DFT results

Calculations on Ga3AlN4 (P3m1, #156) with GFN1-xTB (tight binding) yield a volume of 12.8 Å³/atom.
With MACE-MPA-0+D3(BJ) (machine-learned potential), we obtain for ScGaAl2O6 (R3, #146) a volume of 9.6 Å³/atom.
With PET-MAD-S 1.6 (machine-learned potential), we obtain for pyrite-type osmium disulfide a volume of 15.0 Å³/atom. Experiment gives it a volume of 14.79 Å³/atom (diffraction).
Calculations on alpha-germanium nitride (+1% biaxial strain in the (0001) plane) with LDA yield a volume of 12.3 Å³/atom.